First-principles data

PET-MAD-S 1.6 (machine-learned potential) run on HgPb2S2Se (space group P3m1, #156) (remark: without LO-TO splitting) finished: highest phonon wavenumber at q = 0 (without LO–TO splitting) = 223 cm-1
GGA-PBEsol run on BiCa2NbO6 (space group I4/m, #87) finished: volume = 13.9 Å3/atom
mBJ run on Cd4Hg2SSe5 (space group P3m1, #156), uniaxial strain ∥ [0001]: -0.5% finished: calculated direct band gap = 0.985 eV
MACE-MPA-0 (machine-learned potential) run on B1 InN, +2.4% equibiaxial strain in (001) finished: volume = 13.3 Å3/atom [measured: unstrained InN (P63mc): volume 15.39 Å³/atom (diffraction)]
GGA-PBEsol run on CrTiNbN3 (space group P3m1), +1% biaxial strain in the (11-20) plane finished: density of states within about 0.2 eV of the Fermi energy = 0.405 states/eV per atom, spin polarisation near the Fermi level = -8.43 %, maximum atom-resolved spin moment = 2.275 μB, E_strained − E_unstrained = 3.064 meV atom⁻¹, mean in-plane stress σ_∥ (positive = tensile) = 5.319 GPa
GGA-PBE run on AlGaPSb (space group R3m, #160) finished: electron effective mass m* = 0.14 m_0
GGA-PBEsol run on AlGa2P2Sb (space group Imm2, #44), -2.25% equibiaxial strain in (001) finished: lattice constant a = 3.920 Å, length of lattice vector b = 3.922 Å, lattice parameter c = 17.38 Å, theoretical density = 4.351 g/cm³, mean nearest-neighbour distance = 2.404 Å, smallest first-neighbour distance of gallium = 2.369 Å
GGA-PBE run on AsCaCdI (space group Pmm2, #25), P = 1 GPa finished: electron effective mass m* = 0.22 m_0
GGA-PBE run on GeO4Sn (space group I41/a, #88) (remark: doubtful) finished: direction-averaged hole mass m_h (harmonic mean) = 6.813 m_0
PET-OMat-S (machine-learned potential) run on Co4PdPt (space group R-3m, #166) finished: volume = 13.7 Å3/atom
PW91 run on HfO4Sn (space group P-4m2, #115) finished: calculated electronic band gap = 1.95 eV
r2SCAN+rVV10 run on C2GeSn2 (space group R3m, #160) finished: density of states within about 0.2 eV of the Fermi energy = 0.105 states/eV per atom
LDA run on NbO4Y (space group P21/c, #14) finished: direction-averaged hole mass m_h (harmonic mean) = 4.180 m_0
HSE06@PBE run on HfPtS4 (space group P2/m, #10) finished: calculated direct band gap = 1.701 eV
GGA-PBEsol run on CdHgSe2 (space group P3m1, #156), at the lattice parameters of CdHgS2 finished: mean nearest-neighbour distance = 2.534 Å, mean distance d_avg of the 4 nearest atoms from the Se site = 2.538 Å
PBE+D3(BJ) run on CdZnSe2 (space group P3m1) finished: calculated direct band gap = 0.734 eV [measured: CdZnSe2 (alloy, F-43m): band gap 2.1 eV (experimental value quoted from Adachi's 2009 compilation)]
r²SCAN run on BaCaHg2O4 (space group P4/mmm, #123) finished: density of states within about 0.2 eV of the Fermi energy = 0.132 states/eV per atom
GGA-PBEsol run on MoN2W (space group Pmc21, #26), -0.8% equibiaxial strain in (010) finished: longest center-to-vertex distance in the W coordination polyhedron = 2.175 Å, strain perpendicular to the (010) plane = 0.725 %
rVV10 run on CuO2Sn (space group P4mm, #99) (remark: doubtful) finished: lattice parameter c = 4.328 Å
PET-OMat-S (machine-learned potential) run on GaInNSb (space group P3m1, #156), -0.5% equibiaxial strain in (0001) finished: volume = 22.3 Å3/atom
GGA-PBEsol run on NiS (space group Fm-3m, #225), +0.5% equibiaxial strain in (001) finished: theoretical density = 5.929 g/cm³, mean nearest-neighbour distance = 2.321 Å, smallest first-neighbour distance of nickel = 2.321 Å, longest center-to-vertex distance in the Ni coordination polyhedron = 2.340 Å, strain perpendicular to the (001) plane = -0.279 % [measured: unstrained NiS (millerite, R3m): density 5.41 g/cm³]
PET-OMat-S (machine-learned potential) run on DyCo2SnGe (space group I4mm) finished: G_Hill = 52.63 GPa, modulus of elasticity (Hill average) = 135.8 GPa, C11 = 163.3 GPa, C12 = 76.13 GPa, C13 = 82.79 GPa, C33 = 160.3 GPa
PET-OMAD-S (machine-learned potential) run on fluorite-type H2La, uniaxial strain ∥ [001]: -0.75% finished: lowest q = 0 optical phonon frequency ν_opt (minus sign if imaginary) = 571.2 cm-1
PBE+rVV10L run on SSe5 (space group C2, #5) finished: direction-averaged hole mass m_h (harmonic mean) = 0.290 m_0
HSE06 run on Bi2GeS2Te2, isolated sheet, +3.2% in-plane uniaxial strain perpendicular to the shortest lattice vector, other dimensions fixed (remark: doubtful) finished: EA = 4.77 eV
GGA-PBEsol run on As2MgSi (space group R-3m, #166), +3% equibiaxial strain in (0001) (remark: without LO-TO splitting) finished: highest phonon wavenumber at q = 0 (without LO–TO splitting) = 282 cm-1
r²SCAN run on hcp Hf (space group P63/mmc), +2% uniaxial strain along [11-20], other dimensions held finished: density of states within about 0.2 eV of the Fermi energy = 0.668 states/eV per atom, average Fermi velocity = 4.656 10⁵ m/s, E_strained − E_unstrained = 4.967 meV atom⁻¹, longitudinal stress in uniaxial tension (+) or compression (−) = 3.574 GPa
r²SCAN run on AgPtTa3W3 (space group Pmmm, #47), -2.25% (001) biaxial strain, out-of-plane dimension fixed finished: mean nearest-neighbour distance = 2.733 Å, smallest first-neighbour distance of platinum = 2.734 Å, longest center-to-vertex distance in the Pt coordination polyhedron = 3.356 Å
SevenNet-0 (machine-learned potential) run on cuprokalininite (Cr2CuS4), starting from the Fd-3m phase finished: enthalpy of formation = -0.67 eV/atom
rSCAN run on Hf2N5Ti3 (space group C2/m, #12), uniaxial strain ∥ [001]: +0.75% finished: density of states within about 0.2 eV of the Fermi energy = 0.379 states/eV per atom
GGA-PBEsol run on GeO6Si2 (space group C2, #5), -4.5% equibiaxial strain in (001) finished: E_strained − E_unstrained = 14.16 meV atom⁻¹, mean in-plane stress σ_∥ (positive = tensile) = -4.037 GPa
GGA-PBEsol run on rutile O2Ti (space group P42/mnm, #136), uniaxial strain ∥ [001]: +2.4% finished: calculated direct band gap = 1.749 eV [measured: unstrained O2Ti (rutile, P42/mnm): smallest direct gap 3.2 eV]